Computed values

We ran rVV10 on phenanthrene (C14H10) (at a pressure of 3 GPa) (remark: doubtful: the cell isn't fully relaxed; without LO-TO splitting) and found that its highest zone-center phonon is 3166 cm-1. As measured, C14H10 (P21) at ambient pressure has a highest zone-centre phonon of 3088 cm⁻¹ (295 K, Raman scattering).

We ran SevenNet-0 (machine-learned potential) on Ba2Ti2SnO8 (C2/m) (remark: without LO-TO splitting) and found that its highest zone-center phonon is 633 cm-1.

When barium tetragermanate (BaGe4O9) (P321) ((11-20) in-plane biaxial strain of +0.8%) is calculated with r2SCAN meta-GGA (remark: without LO-TO splitting), the highest zone-center phonon is 901 cm-1.

We ran r2SCAN meta-GGA on Cs2HI (P4/mbm) (remark: without LO-TO splitting) and found that its highest zone-center phonon is 607 cm-1.

When ordered In0.8Ga0.2N (I-4) is calculated with SevenNet-l3i5+D3(BJ) (machine-learned potential) (remark: without LO-TO splitting), the highest zone-center phonon is 577 cm-1.

We ran rVV10 on C6H9TlF3NO (P21/c) (remark: without LO-TO splitting) and found that its highest zone-center phonon is 3398 cm-1.

When Ba2TlPCl2 (P-6m2) (-2.25% uniaxial strain along [1-100], other dimensions held) is calculated with GGA-PBEsol (remark: without LO-TO splitting), the highest zone-center phonon is 255 cm-1.

We ran GGA-PBEsol on Al5N3As2 (C2) (remark: without LO-TO splitting) and found that its highest zone-center phonon is 621 cm-1.

When Y2Pd3ZnSi4 (P-4m2) is calculated with PET-OMAD-S (machine-learned potential) (remark: without LO-TO splitting), the highest zone-center phonon is 376 cm-1.

When ReMoP2 (P63/mmc) is calculated with PET-OMat-S (machine-learned potential) (remark: without LO-TO splitting), the highest zone-center phonon is 459 cm-1.

We ran DFT-LDA on TiAgAl (P63/mmc) (remark: without LO-TO splitting) and found that its highest zone-center phonon is 329 cm-1.

When CaPd3Si2 (P6/mmm) is calculated with GGA-PBEsol (remark: without LO-TO splitting), the highest zone-center phonon is 368 cm-1.